Compound; Symmetry; System; Functional; Remark; Result; observed
AgAsY; P-6m2, No. 187; -; SCAN; -; "DOS within ~0.2 eV of E_F 0.502 states/eV per atom; avg. Fermi velocity v_F 4.839 10⁵ m/s"; -
CGa₂O; I-42d, No. 122; -; SevenNet-0 (machine-learned potential); -; "Hill shear modulus 42.26 GPa; Young's modulus E in the Hill approximation 114.7 GPa; elastic constant C11 159.6 GPa; elastic constant C12 127.3 GPa; elastic constant C13 113.4 GPa; elastic constant C33 178.2 GPa"; -
SrZnSi2N4; I-4; -; HSE12s; -; calculated energy gap 3.35 eV; -
Ge₂HgNiY; I-4m2, No. 119; -; PBEsol; -; lowest ω_opt(Γ) (< 0 if imaginary) 26.42 cm⁻¹; -
ThCr2Si2-type As₂LaNi₂; -; under biaxial strain of +0.75% in the (001) plane; PBEsol; -; mean atomic volume 16.8 Å³/atom; -
η-AuSn4; Ccce; -; LDA; -; DOS within ~0.2 eV of E_F 0.449 states/eV per atom; -
La₂OsPd; Amm2, No. 38; -; OFR2; doubtful: it includes the strain energy of another functional's geometry; ΔE_f -0.37 eV per atom; -
As₂SrZn₂; I4/mmm, No. 139; -; r²SCAN+D3(BJ); -; calculated energy gap 0.38 eV; -
Cl₅Fr₂MoO; I4mm, No. 107; -; r²SCAN; -; "orientationally averaged effective hole mass (harmonic average) 3.290 m_0; highest spin magnetic moment among all atomic sites 0.481 μ_B"; -
monoclinic Ag₂CO₃; -; -; PBEsol; -; lowest ω_opt(Γ) (< 0 if imaginary) 17.29 cm⁻¹; -
ScSe; P-6m2, No. 187; -; SOGGA; -; calculated energy gap 0.00 eV; -
ordered InAs₀.₂₅P₀.₂₅Sb₀.₅; Cm, No. 8; under +3.6% shear between [010] and [100]; PET-OMat-S (machine-learned potential); -; lowest ω_opt(Γ) (< 0 if imaginary) 33.77 cm⁻¹; -
As₂S₅SeSn₃; P1, No. 1; -; PBEsol; without LO-TO splitting; highest optical phonon frequency at Γ 344 cm⁻¹; -
AlNiSc₂; P4/mmm, No. 123; -; PBEsol; without LO-TO splitting; highest optical phonon frequency at Γ 284 cm⁻¹; -
LuS2; C2/m; -; PBEsol; -; "lowest ω_opt(Γ) (< 0 if imaginary) 65.89 cm⁻¹; average high-frequency dielectric constant 7.629; isotropically averaged refractive index n(λ → ∞) 2.762"; -
RhAs; P63/mmc; -; r²SCAN; -; mean atomic volume 16.1 Å³/atom; RhAs (Pnma): volume 15.09 Å³/atom (diffraction)